Benchmark for orthorhombic IrF6

### Volume
| source | value | notes |
|---|---|---|
| r2SCAN+rVV10 | 13.22 Å³/atom | calculated |
| experiment | 14.22 Å³/atom | diffraction |

### Formation energy
| source | value | notes |
|---|---|---|
| r2SCAN+rVV10 | -1.646 eV/atom | calculated |
| experiment | -580 kJ/mol, or -0.859 eV/atom | formation enthalpy, orthorhombic |